Calculated properties

Pb$_2$BaTe$_2$Se in No. 71 / HSE / calculated band gap: 1.72 eV
RbCoSe$_2$ (rubidium cobalt selenide) in No. 15 / HSE / calculated band gap: 0.00 eV
intermetallic FeIr$_4$Cd$_3$ in No. 123 / r²SCAN / calculated band gap: 0.00 eV
Ba$_3$As$_2$O$_8$ in No. 166, lattice fixed to that of Ba$_3$Nb$_2$O$_8$ / HSE12s / calculated band gap: 6.12 eV
CsRb$_3$Pt$_2$Sb$_4$ (cesium rubidium platinum antimonide) in No. 38 / SCAN / calculated band gap: 0.81 eV
Hf in Im-3m / HSE / calculated band gap: 0.00 eV; vs experimental value: Hf (phase not stated): band gap = 0 eV (a metal, no gap)
MnCN2 in R-3m / PBEsol+DMFT / calculated band gap: 3.13 eV; vs experimental value: band gap = 3.4 eV (powder, 295 K, N K-edge X-ray emission and absorption)
SnC in R3m / r²SCAN / calculated band gap: 1.04 eV